revPBE+D3 predicts that monoclinic RbInS2 (rubidium indium sulfide) [C2/c] has a volume per atom of 29.8 A^3/atom. Experimentally, it has a volume of 29.33 Å³/atom (diffraction). rVV10 predicts that trigonal TiBr2 (titanium bromide) [P-3m1] has an E_form of -1.07 eV atom⁻¹. When it is measured, the formation enthalpy is -398 kJ/mol, or -1.37 eV/atom (CdI2 type).